MnPdGa2 (No. 123)
functional: WC
remark: not the ground state
orbital moment of the most magnetic element: 0.033 μ_B

In2B3N5 (No. 119)
functional: AM05
computed min. direct gap: 0.722 eV

CuAl3As2Te2 (No. 115)
functional: PBEsol
hole conductivity effective mass (directional harmonic mean): 0.264 m0
modulus of rigidity (Hill average): 30.92 GPa
Young's modulus (Voigt–Reuss–Hill average): 80.02 GPa
c11: 114.0 GPa
c12: 30.44 GPa

C8H4N2Se2 (No. 14), 0.5 GPa
functional: MN12-SX
computed band-gap energy: 3.67 eV

SrCu2Se4 (No. 88)
functional: MACE-MPA-0 (machine-learned potential)
formation energy: -0.60 eV per atom

Ta3Ir4Al (P4/mmm)
functional: LDA
density of states N(E) averaged over approximately EF ± 0.2 eV: 0.589 states/eV per atom

Cd5BeS3Te3 (No. 8), under biaxial strain of -2.4% in the (001) plane
functional: PBEsol
average electron effective mass: 0.12 m0

In2PbCl2Br2 (No. 12), under biaxial strain of +1.2% in the (001) plane
functional: rVV10
hole conductivity effective mass (directional harmonic mean): 0.716 m0
E(ε) − E(0): 0.395 meV/atom
average in-plane normal stress (+ tensile, − compressive): 0.163 GPa

Ni3Sn4 (No. 164), fixed Ge3Sn4 cell
functional: r2SCAN
avg. NN distance rNN: 2.542 Å
mean distance between the nickel site and the 6 closest atoms: 2.584 Å

Ti6O (No. 163), under biaxial strain of +2% in the (0001) plane
functional: r2SCAN-L
density of states N(E) averaged over approximately EF ± 0.4 eV: 0.870 states/eV per atom

Li4RuO4 (No. 87)
functional: r2SCAN
density of states N(E) averaged over approximately EF ± 0.2 eV: 0.286 states/eV per atom
spin polarisation near the Fermi level: 85.61 %
modulus of rigidity (Hill average): 34.66 GPa
Young's modulus (Voigt–Reuss–Hill average): 90.84 GPa
c11: 132.2 GPa
c12: 68.72 GPa

MgScAlTe4 (No. 82), +1% uniaxial deformation along [110], cell otherwise fixed
functional: PBEsol
average electron effective mass: 0.51 m0

V5W4 (No. 164)
functional: OFR2
atomic volume: 14.2 A^3/atom

MnNiZn6 (No. 139), 6 GPa
functional: PBEsol
atomic volume: 12.2 A^3/atom

TlSeO2F (No. 11), fixed KSeO2F cell
functional: SOGGA11
hole conductivity effective mass (directional harmonic mean): 1.654 m0

VTe2 (No. 164)
functional: LDA
remark: doubtful
atomic volume: 22.9 A^3/atom
expt.: VTe2 (C2/m): volume 24.47 Å³/atom (diffraction)